Simulation summary

Sr2MnReO6 in Fm-3m by DFT (PBEsol) (remark: doubtful) => volume 11.8 Å³ per atom
wurtzite MgS in P63mc by DFT (r2SCAN) => volume 22.6 Å³ per atom; vs experiment: MgS (Fm-3m): volume = 17.61 Å³/atom (diffraction)
CoPdNi in P3m1, -2% biaxial strain in the (11-20) plane by DFT (PBE) => strain normal to the (11-20) plane 1.790 %
TaMoC₂ in P3̄m1 by SevenNet-l3i5 (machine-learned potential) (remark: without LO-TO splitting) => highest zone-center phonon 547 cm⁻¹
Ga2NSb in P3m1 by DFT (PBE) => volume 19.9 Å³ per atom
ordered Sn₀.₂₅Ge₀.₇₅ in P3̄m1, biaxial ε∥ = +0.8%, (0001) plane by DFT (PBEsol) => lowest optical phonon at the zone centre (negative if imaginary) 36.11 cm⁻¹
PbSiGe₂ in R3m by rSCAN (remark: doubtful: it includes the strain energy of another functional's geometry) => formation energy 0.23 eV per atom
ordered ZrSe₀.₅Te₁.₅ in P6̄m2, 15% unlike-species pairs, P3m1 ordering by PBE+D3(BJ) => calculated band gap 0.00 eV
Mg3ZnO4 in C2/m, +1.5% biaxial strain in the (001) plane by PET-OMat-S (machine-learned potential) (remark: without LO-TO splitting) => highest zone-center phonon 527 cm⁻¹
berndtite (stannic sulfide) in P3̄m1, biaxial ε∥ = +0.8%, (0001) plane by B3LYP => calculated smallest direct gap 2.692 eV; vs experiment: unstrained SnS2 (CdI2 type, P-3m1): smallest direct gap = 2.88 eV (single crystal, forbidden direct transitions, optical absorption)
CaZn5 in P6/mmm by DFT (LDA) => formation energy -0.25 eV per atom; vs experiment: formation enthalpy = -138.1 kJ/mol, or -0.2386 eV/atom (ξ)
trigonal tellurium, biaxial ε∥ = +1.5%, (101̄0) plane by DFT (PBE) => energy relative to the unstrained cell 2.212 meV/atom, mean in-plane stress, positive in tension 0.674 GPa